Calculated properties

| Crystal | Symmetry | System | Theory | Result | experiment |
|---|---|---|---|---|---|
| CdZnSSe | P3m1 | - | PET-OMAD-S (machine-learned potential) | VRH shear modulus G 20.68 GPa; VRH Young's modulus 55.72 GPa; elastic modulus C11 88.16 GPa; elastic modulus C12 48.03 GPa; elastic modulus C13 41.90 GPa; elastic modulus C33 107.5 GPa | - |
| MgZn2S2Te | P3m1 | - | PBEsol | electron effective mass 0.15 m₀ | - |
| L12 Pt3Lu | Pm-3m | - | PBE | volume per atom 17.1 Å³ per atom | volume = 16.33 Å³/atom (diffraction) |
| Al2AsSb | P-4m2 | +2.4% uniaxial strain along [001] | GW (G₀W₀@PBE) | calculated minimum direct band gap 1.310 eV | - |